Computed values

Crystal  Symmetry  Case  Functional  Remark  Volume [A^3/atom]  experimental value
AgAlSiTe4  I-4  -  SCAN+rVV10  -  30  -
Hf2Ga3  Cmcm  -  r2SCAN  -  18  Hf2Ga3 (Fdd2): volume 17.53 Å³/atom (diffraction)
ZrTi2Si2  P4/mbm  ε_[001] = -1%, uniaxial  PBEsol  -  16  -
UFeGa5  P4/mmm  -  r2SCAN  doubtful  17  -
ZrS2  R-3m  -  LDA  -  21  -
NiO2  P42/mnm  -  r2SCAN+rVV10  -  9  -
ordered In0.25Ga0.5Al0.25P  P-42m  -  SOGGA11  -  22  -
TiClI3  P6_3mc  -  LDA  -  36  -
La5As4Bi  I4/mmm  -  r2SCAN  -  31  -
AgZn2GaTe4  I-42m  -  PBEsol  -  29  -
Co2PtNi  P4/mmm  -1.6% biaxial strain in the (001) plane  PET-OMat-S (machine-learned potential)  -  12  -
BaAg2Ge2  I4/mmm  -  r2SCAN  -  23  volume 22.42 Å³/atom (diffraction)
PdPtNi4B2  Amm2  (001) biaxial strain, ε = -0.8%  PBEsol  -  10  -
H6VO3F3  R3m  -  PBEsol  doubtful  9  -
TaW7  C2/m  -  EAM (force field)  -  16  -
A15 Ti3Ir  -  ε_[001] = +1%, uniaxial  HSE06  -  15  unstrained Ti3Ir (Pm-3n): volume 15.71 Å³/atom (diffraction)